DFT results

We ran PBE+D3(BJ) on a 2D sheet of ZnGeBr6 (space group R3, No. 146) (5-layer stack) (remark: doubtful) and found that its ionisation energy is 6.9 eV.

When a 2D sheet of ordered W0.5Mo0.5S2 (space group Cm, No. 8) (2-layer stack) is calculated with LDA, the cleaving energy is 0.3 J m-2.

When 3R-MoSe2 (space group R3m) is calculated with GFN1-xTB (tight binding) (remark: doubtful: it relaxed to a cell whose proportions differ from the given one's by over 8%), the volume per atom is 20 A^3/atom.

We ran HSE06 on C substituting for N in rock-salt ScN (space group Fm-3m) (1 in 16) and found that its calculated electronic gap between occupied and empty levels is 0.000 eV.

When ordered Sn0.5Ge0.5 (space group R3m, No. 160) is calculated with PET-OMat-S (machine-learned potential), the E_form is 0.1 eV atom⁻¹.

When the (10-10) surface of PtCuSn2 (space group P-3m1) (7.1 Å film) is calculated with LDA, the average nearest-neighbour interatomic distance is 2.592 Å, the film thickness (nucleus to nucleus) is 5.550 Å and the minimum nearest-neighbour distance is 2.578 Å.

We ran PET-MAD-S 1.6 (machine-learned potential) on HgZn2SeTe2 (space group Imm2, No. 44) and found that its volume per atom is 29 A^3/atom.

When the (10-11) surface of germanium triphosphide (GeP3) (space group R-3m, No. 166) (10.3 Å slab) is calculated with PET-MAD-S 1.6 (machine-learned potential), the surface energy σ is 0.5 J m-2.

We ran r2SCAN on intermetallic MgPb (100) (space group Pmma, No. 51) (13.3 Å slab) (remark: doubtful) and found that its N(E) within ~0.2 eV of E_F is 0.376 states/eV per atom.

We ran r2SCAN on Na2SeO4 (space group Fddd) and found that its a is 6.090 Å, its lattice parameter b is 10.09 Å, its c is 12.55 Å, its theoretical density is 3.256 g/cm³, its average nearest-neighbour interatomic distance is 1.841 Å and its mean separation ⟨d⟩ between selenium and its 4 closest neighbors is 1.648 Å. Measurements on it find a = 6.099, b = 10.163, c = 12.59 Å (diffraction, on the paper's own axes) and a density of 3213 kg/m³ (290 K).

We ran PBE on a B_{i} (q = 0) center in boron nitride (BN) (space group Cmc21, No. 36) (biaxially strained by +1% in the (11-20) plane, supercell of 32 atoms, nitrogen-rich) (remark: doubtful: it includes the strain energy of another functional's geometry) and found that its formation energy is 13.8 eV.

We ran LDA on the (10-10) surface of Sc2InAl3N6 (scandium indium aluminum nitride) (space group P31m, No. 157) (9.8 Å slab) (remark: doubtful: it includes the strain energy of another functional's geometry) and found that its surface energy σ is 1.6 J m-2.

When a Sn_{Ge} (q = 0) center (site 1 of 2) in SnGeSiN4 (space group Pm, No. 6) (supercell size: 28 atoms, reference: pure elements) is calculated with PBE (remark: doubtful: it includes the strain energy of another functional's geometry), the formation energy is 1.5 eV.

When Zn3SeTe2 (11-20) (space group P3m1, No. 156) (4.3 Å slab) is calculated with r2SCAN, the surface energy σ is 0.3 J m-2.

When Mg2Sn2SiGeO10 (space group Cm) is calculated with PBE, the E_form is -2.0 eV atom⁻¹.

We ran PBEsol on a C_{N} center (site 1 of 2) in β-trigermanium tetranitride (space group P63/m, No. 176) (dopant: C, 6.25%) and found that its a is 8.130 Å, its c is 3.113 Å, its average bond length at the dopant site (3 nearest neighbors) is 1.900 Å and its per-atom volume change ΔV/V_0 is 1.062 %.

We ran r2SCAN on ordered ZnS0.4Se0.4Te0.2 (010) (space group Imm2, No. 44) (6.0 Å slab) (remark: doubtful: it includes the strain energy of another functional's geometry) and found that its surface energy σ is 0.4 J m-2.

When ordered Zr0.5Ti0.5Si2 (space group Amm2, No. 38) is calculated with PBE, the volume per atom is 16 A^3/atom.

When intermetallic MnFeNi2 (space group P4/mmm, No. 123) is calculated with LDA, the net spin moment is 1.7 Bohr magnetons per atom.

When the (100) surface of Sr2Pt2Cd (space group Immm) (4.5 Å film) is calculated with PBEsol (remark: doubtful), the N(E) within ~0.2 eV of E_F is 0.295 states/eV per atom.

When the (11-20) surface of NiFe (space group P-6m2) (7.4 Å film) is calculated with PET-OMat-S (machine-learned potential), the surface energy σ is 2.4 J m-2.

We ran PBEsol on ordered Ga0.5Al0.5N (11-20) (space group P3m1, No. 156) (7.9 Å slab) and found that its average nearest-neighbour interatomic distance is 1.861 Å, its film thickness (nucleus to nucleus) is 6.399 Å and its minimum nearest-neighbour distance is 1.797 Å.

We ran PET-OMat-S+D3(BJ) (machine-learned potential) on a neutral H interstitial in Ti2Ge2SeS (space group P4mm) (24-atom cell, from the pure elements) and found that its formation energy is 1.0 eV.

When the (10-10) surface of cadmium monosulfide (CdS) (space group P63/mmc, No. 194) (6.6 Å slab) is calculated with HSE06@PBE, the calculated E_g is 1.6 eV. In the lab, bulk CdS (P63mc) shows a band gap of 2.42 eV (bulk).

We ran PBE on the (11-20) surface of HfMoN2 (hafnium molybdenum nitride) (space group P-6m2, No. 187) (4.4 Å slab) and found that its electron work function is 3.9 eV.

We ran PBE on the (11-20) surface of PdPtTe2 (space group P-3m1) (6.3 Å film) and found that its electron work function is 4.6 eV.

We ran PBEsol on a V_{S} (q = 0) center (site 1 of 3) in dialuminum trisulfide (Al2S3) (space group Cc, No. 9) (S-rich limit, 30-atom supercell) (remark: doubtful: it includes the strain energy of another functional's geometry) and found that its formation energy is 2.9 eV.

We ran PBEsol on MnP-type platinum monogermanide (100) (space group Pnma, No. 62) (8.6 Å slab) and found that its average nearest-neighbour interatomic distance is 2.476 Å, its film thickness (nucleus to nucleus) is 7.686 Å and its minimum nearest-neighbour distance is 2.442 Å.

We ran r2SCAN on a V_{Si} (q = 0) center (site 3 of 5) in ordered Si2.5Ge0.5N4 (space group Pm, No. 6) (28-atom simulation cell) and found that its average outward relaxation of the first-neighbor shell around the defect is 0.137 Å and its maximum change in position of a host atom is 0.205 Å.

We ran PBE on LiBeBO3 (010) (space group P-1, No. 2) (11.9 Å slab) and found that its electron affinity is 1.1 eV.

We ran PBE0@PBE on ordered Ge0.5Si0.5O2 (001) (space group P21, No. 4) (7.1 Å slab) and found that its calculated E_g is 5.4 eV.

We ran revTPSS on ordered Hf0.5Zr0.5O2 (001) (space group P21/c, No. 14) (8.0 Å slab) (remark: doubtful: it includes the strain energy of another functional's geometry) and found that its surface energy σ is 1.5 J m-2.